K3PS4 (potassium tetrathiophosphate) in I-43m, no. 217 | GGA-PBEsol | calculated minimum direct band gap 2.664 eV
RbGaGeBrCl5 in P1, no. 1 | HSE12s | calculated minimum direct band gap 4.107 eV
Al3NP2 in P3m1, no. 156, ε_biax = -1% in the (0001) plane | EV93 | calculated minimum direct band gap 0.402 eV
ScGa2AlN4 in I-4, no. 82, fixed ScIn2AlN4 cell | HSE | calculated minimum direct band gap 3.370 eV
Al3BN2P2 in P-4m2, no. 115 | HSE | calculated minimum direct band gap 1.233 eV
YScAl2N4 in P2/m, no. 10, ε_biax = +2.4% in the (001) plane | GW (G₀W₀@r²SCAN) | calculated minimum direct band gap 1.772 eV
ScNbO4 (scandium niobate) in C2/m, no. 12 | DD-PBE0 | calculated minimum direct band gap 5.717 eV [lab value: ScNbO4 (P2/c): optical gap = 4.8 eV (from a fit with excitons, not a Tauc plot, at room temperature, by diffuse reflectance, on a powder)]
β-gallium oxide in C2/m, no. 12 | CAM-B3LYP | calculated minimum direct band gap 7.323 eV [lab value: smallest direct gap = 4.9 eV (β, ARPES)]